First-principles data

Crystal	Symmetry	System	expt.	Theory	Remark	Result
MnGaSi	P4/nmm	-	-	r2SCAN	-	elongation of the equilibrium shape 1.243; flatness of the equilibrium shape 1; share of the equilibrium shape on its main form of face 58 %; mean surface energy of the equilibrium shape 1.30 J/m²; formation energy of a 5 nm particle -0.028 eV per atom; sphericity of the equilibrium shape 0.94
HoAuS$_{2}$	P3m1	-	-	r²SCAN+rVV10	-	density 7.98 g/cm³; energy above competing phases 174 meV/atom
Mg$_{2}$ZnSe$_{2}$S	P2$_{1}$	-	-	r²SCANh	-	formation energy -1.35 eV per atom
Hg$_{8}$Cd$_{3}$VTe$_{12}$	P1	-	-	HSE06	-	computed band gap 0.32 eV
BaAs$_{2}$P	C2	-	-	r²SCAN+rVV10	-	density 5.01 g/cm³; energy above competing phases 32 meV/atom; cohesive energy 3.75 eV/atom; states at Fermi level 0.04 per eV per atom
InSnO$_{2}$	R$\bar{3}$m	-	-	r2SCAN	-	bulk modulus 121 GPa
Zr$_{2}$IrAl$_{3}$	P6$_{3}$/mmc	-	-	r²SCAN, with faces that a learned potential relaxed and DFT didn't	-	formation energy of a 5 nm particle, from slabs that a learned potential relaxed and DFT didn't -0.559 eV per atom
YIn(PO$_{4}$)$_{2}$	I$\bar{4}$m2	-	-	HSE06	-	computed band gap 5.38 eV
CsUVO$_{6}$	P2$_{1}$/c	-	-	r2SCAN	-	shear modulus 21 GPa; Young's modulus 54 GPa
ZnBeSe$_{2}$ (110) surface	I$\bar{4}$2d	-	-	r2SCAN	-	surface energy 0.48 J/m²
Ag$_{2}$InGaSe$_{4}$	I$\bar{4}$2m	-	AgGa0.5In0.5Se2 (alloy, I-42d): band gap = 1.4 eV (optical transmission edge)	HSE06	-	computed least direct gap 0.81 eV; computed band gap with spin-orbit coupling 0.72 eV
BaIrAs	P2$_{1}$3	-	-	r²SCAN+rVV10	-	formation energy -0.92 eV per atom
TbMgGa3	I-4m2	(110) surface	-	r2SCAN	-	surface energy 0.85 J/m²
ZnIn$_{4}$P$_{4}$S	R3m	Mg$_{\mathrm{In}}$ center	-	the study of a defect (r²SCAN+rVV10, against HSE06's band edges)	-	defect's formation energy in mid-gap, under the growth that favours it 0.49 eV
AgGeSiP$_{3}$ (010) surface	Cm	-	-	r2SCAN	on (010), next to Ge and P	energy of H2's fragments side by side in r2SCAN -1.14 eV
La$_{2}$In$_{3}$Sn$_{3}$ (112) surface	Pmmm	-	-	r2SCAN	-	work function 3.72 eV